{"compound": "Nb₅SiC₆", "space_group": "P31m, trigonal", "method": "DFT (LDA)", "atomic volume [Å3/atom]": 12.3}
{"compound": "Sn₂C₃Si₃", "space_group": "R3m, rhombohedral", "method": "DFT-PBE", "atomic volume [Å3/atom]": 17.4}
{"compound": "ordered Ta₀.₅Nb₀.₅W₂", "space_group": "F4̄3m, cubic", "method": "SevenNet-0 (machine-learned potential)", "atomic volume [Å3/atom]": 17.5}
{"compound": "In₂AlN₃", "space_group": "I4̄m2, tetragonal", "method": "DFT-PBE", "atomic volume [Å3/atom]": 14.0}
{"compound": "SrPbZr₂O₆", "space_group": "Pmm2, orthorhombic", "method": "DFT-PBEsol", "atomic volume [Å3/atom]": 14.3}
{"compound": "SrHfO3", "space_group": "P4/mbm", "method": "DFT-PBEsol", "atomic volume [Å3/atom]": 13.5}
{"compound": "MgSnAs₂", "space_group": "P3m1, trigonal", "method": "DFT (r2SCAN)", "atomic volume [Å3/atom]": 27.7}
{"compound": "zirconium germanate", "space_group": "P2₁/m, monoclinic", "system": "under 6 GPa", "experiment": "ZrGeO4 (I41/a) at ambient pressure: volume = 10.41 Å³/atom (diffraction)", "method": "DFT (r2SCAN)", "atomic volume [Å3/atom]": 10.9}
{"compound": "B20 RuGe", "method": "SevenNet-0 (machine-learned potential)", "atomic volume [Å3/atom]": 14.7}
{"compound": "ordered GeS₀.₂₅Se₀.₅Te₀.₂₅", "space_group": "Pm, monoclinic", "method": "rev-vdW-DF2", "atomic volume [Å3/atom]": 24.1}
{"compound": "hexagonal cadmium telluride", "system": "+2% equibiaxial strain in (112̄0)", "experiment": "unstrained CdTe (F-43m): volume = 34.01 Å³/atom (diffraction)", "method": "SevenNet-l3i5+D3(BJ) (machine-learned potential)", "atomic volume [Å3/atom]": 35.4}
{"compound": "PtPdTe₄", "space_group": "P2/m, monoclinic", "method": "DFT-PBEsol", "atomic volume [Å3/atom]": 24.1}
{"compound": "ZrNiSi2", "space_group": "Pmn21", "system": "-1.5% biaxial strain in the (100) plane", "method": "DFT-PBE", "atomic volume [Å3/atom]": 14.3}
{"compound": "PbSnSSe", "space_group": "R3m, rhombohedral", "system": "+0.8% equibiaxial strain in (0001)", "method": "PBE+SOC", "atomic volume [Å3/atom]": 27.4}
{"compound": "Hf₆ZrN₇", "space_group": "C2/m, monoclinic", "system": "+2.4% equibiaxial strain in (001)", "method": "PET-OMat-S (machine-learned potential)", "atomic volume [Å3/atom]": 12.1}
{"compound": "ordered W₀.₇₅Mo₀.₂₅N", "space_group": "Pmm2, orthorhombic", "system": "+0.8% equibiaxial strain in (100)", "method": "PET-MAD-S 1.6 (machine-learned potential)", "atomic volume [Å3/atom]": 10.2}
{"compound": "YCu", "space_group": "Pm-3m", "method": "LAK", "atomic volume [Å3/atom]": 22.0}
{"compound": "MoNbCN", "space_group": "R3m", "system": "at 9 GPa", "method": "DFT-PBE", "atomic volume [Å3/atom]": 10.6}
{"compound": "ordered In₀.₅Ga₀.₅Se", "space_group": "R3m, rhombohedral", "method": "PET-OMat-S+D3(BJ) (machine-learned potential)", "atomic volume [Å3/atom]": 26.8}
{"compound": "body-centered cubic niobium", "experiment": "volume = 18.07 Å³/atom (diffraction)", "method": "MEAM (force field)", "atomic volume [Å3/atom]": 18.0}
{"compound": "ordered Si₀.₅Ge₀.₂₅Sn₀.₂₅", "space_group": "Pmma, orthorhombic", "method": "GFN1-xTB (tight binding)", "atomic volume [Å3/atom]": 24.8}
{"compound": "MgZn3O4", "space_group": "I-42m", "system": "+1.5% biaxial strain in the (001) plane", "method": "PET-OMAD-S (machine-learned potential)", "atomic volume [Å3/atom]": 11.9}
{"compound": "LaBiAl₂O₆", "space_group": "Fm3̄m, cubic", "method": "PET-OMat-S (machine-learned potential)", "atomic volume [Å3/atom]": 11.0}
{"compound": "NbPCl", "space_group": "P6̄m2, hexagonal", "method": "PBE+D3(BJ)", "atomic volume [Å3/atom]": 18.4}